- trigonal SSeSn in No. 156, Cl-for-Se substitution (Cl_Se) (site 2 of 3), substitution level 1/12: DFT (LDA) (remark: doubtful) computed widest gap near the Fermi level 0.443 eV [measured: SSeSn (alloy, P-3m1): band gap = 1.59 eV (nanostructure, diffuse reflectance)]
- monoclinic S3Se2Zn5 in No. 8, neutral missing S atom (v_S) (site 3 of 3), 30 atoms per supercell: revTPSS computed widest gap near the Fermi level 1.383 eV, computed gap between filled and empty levels 1.383 eV
- Hf3ZrSe8 in P2/m: HSE06@PBE computed widest gap near the Fermi level 1.205 eV, computed gap between filled and empty levels 1.205 eV
- GaTe (gallium monotelluride), two-dimensional (2D) nanosheet: HSEsol computed widest gap near the Fermi level 2.079 eV, computed gap between filled and empty levels 2.079 eV
- Sr2GaTaO6 in I4/m, neutral O vacancy (6-fold site), 30-atom cell: LAK computed widest gap near the Fermi level 2.772 eV, computed gap between filled and empty levels 2.772 eV
- WMoS2Te2 in P3m1, Cr substituting for W, 1 in 4: DFT-HSE06 (remark: doubtful) computed widest gap near the Fermi level 0.914 eV, computed gap between filled and empty levels 0.914 eV
- tetragonal HfN8Si5 in No. 82, neutral missing N atom (v_N) (next to 3 Si), 28 atoms per supercell: DFT (LDA) computed widest gap near the Fermi level 1.264 eV, computed gap between filled and empty levels 0.000 eV
- cubic CoSiV in No. 216, As-for-Si substitution (As_Si), substitution level 1/8: DFT-r2SCAN computed widest gap near the Fermi level 0.828 eV, computed gap between filled and empty levels 0.000 eV
- GeSi4C5 in Cm: PBE+D3(BJ) computed widest gap near the Fermi level 1.498 eV, computed gap between filled and empty levels 1.498 eV
- orthorhombic GeO8Si2Sn in No. 35: mBJ computed widest gap near the Fermi level 4.165 eV, computed gap between filled and empty levels 4.165 eV
- MgF2 in Pa-3, O substituting for F, 1 in 16: HSE06@PBE (remark: doubtful) computed widest gap near the Fermi level 4.320 eV [measured: undoped MgF2 (P42/mnm): band gap = 12.0 eV]
- GaP (gallium monophosphide), Ge-for-Ga substitution (Ge_Ga), substitution level 1/16: DFT-PBE computed widest gap near the Fermi level 1.239 eV, computed gap between filled and empty levels 0.000 eV [measured: GaP (F-43m): band gap = 2.3 eV (p-type)]